DFT results

Formula  Space group  System  Method  Remark  Atomic volume [Å³/atom]  measured
Fe5Ag5C2  F-43m  -  PBE  -  13.3  -
CuSnF6 (copper tin fluoride)  P-1  -  MACE-MPA-0 (machine-learned potential)  doubtful  14.8  volume 13.44 Å³/atom (diffraction)
NiAs-type CrAs  P63/mmc  -  LDA  -  15.0  CrAs (Pnma): volume 15.57 Å³/atom (diffraction)
rhombohedral antimony  R-3m  biaxial ε∥ = -1%, (0001) plane  PBEsol  -  29.5  unstrained Sb (R-3m): volume 30.21 Å³/atom (299 K, diffraction)
NaCl-type tin selenide  -  -  rev-vdW-DF2  -  27.3  volume 27.27 Å³/atom (diffraction)
LiCuCl2 (lithium copper chloride)  P3m1  -  PBE  -  20.4  -
CoAgZn2 intermetallic  P4/mmm  -  PW91  -  13.8  -
Sn2Si4C5Ge  P3m1  biaxial ε∥ = -2%, (0001) plane  rev-vdW-DF2  -  13.5  -
MgAg3 intermetallic  P63/mmc  -  PET-OMat-S (machine-learned potential)  -  18.0  MgAg3 (Pm-3m): volume 17.34 Å³/atom (diffraction)
ordered KCl0.5Br0.5  P4/mmm  at p = 4.5 GPa  SCAN  -  28.0  -
MoHfCN  Pm  biaxial ε∥ = +1.5%, (001) plane  PBEsol  -  11.9  -
Zn3HgSe2Te2  P3m1  biaxial ε∥ = +1.5%, (0001) plane  PBEsol+U  -  26.7  -
ZnAl6SnN8 (zinc aluminum tin nitride)  Pm  ε_[010] = -3%, uniaxial  PBE  -  11.2  -
Mg3CTe  Pm-3m  -0.8% biaxial strain in the (001) plane  PBEsol  -  17.6  -
fluorite MgF2  Fm-3m  -3% uniaxial strain along [110]  PBE  -  10.3  unstrained MgF2 (P42/mnm): volume 10.73 Å³/atom (diffraction)
Pb2ZrNbO6 (lead zirconium niobium oxide)  P4/mmm  -  LDA  -  13.4  -
KBiHf2O6 (potassium bismuth hafnium oxide)  Amm2  -  PET-OMAD-S (machine-learned potential)  -  14.0  -
Ga2AlBi3 intermetallic  I-4m2  -  revPBE  -  34.8  -
NbV3O8 (niobium vanadium oxide)  C2/m  -  PBEsol  -  10.2  -
TiTa2Si6 (titanium tantalum silicide)  C222  ε_[100] = +0.8%, uniaxial  PBEsol  -  14.2  -
Ga2AlN3 (gallium aluminum nitride)  Cm  -  PBE  -  11.4  -
CuZnSe2 (copper zinc selenide)  R3m  -  r²SCAN  -  21.4  -
GeYSbS4  I-4m2  at p = 2 GPa  PET-MAD-S 1.6 (machine-learned potential)  -  22.7  -
LaSi2NbO8  I-4m2  biaxial ε∥ = +0.75%, (001) plane  PET-OMat-S (machine-learned potential)  -  12.3  -
monoclinic titanium monoxide  C2/m  biaxial ε∥ = -1%, (001) plane  PBE  -  10.7  unstrained TiO (C2/m): volume 10.80 Å³/atom (diffraction)
AuAlNI  R3m  -  LDA  doubtful: it relaxed to a cell whose proportions differ from the given one's by over 8%  18.7  -
TaGe (tantalum germanide)  F-43m  -  PBEsol  -  24.1  -
CoPd2NiGe4  Pm  -  MACE-MPA-0 (machine-learned potential)  -  15.0  -
TiMo3  Cmmm  -  r²SCAN  -  15.8  -
Pb2Ti2P3F3  Pmmm  -1.5% biaxial strain in the (001) plane  SevenNet-0 (machine-learned potential)  -  17.3  -
NbZrSrBaO6  P4mm  -  PBE  -  14.3  -
YLuAl2O6 (yttrium lutetium aluminum oxide)  I-42m  -  MACE-MPA-0+D3(BJ) (machine-learned potential)  -  9.9  -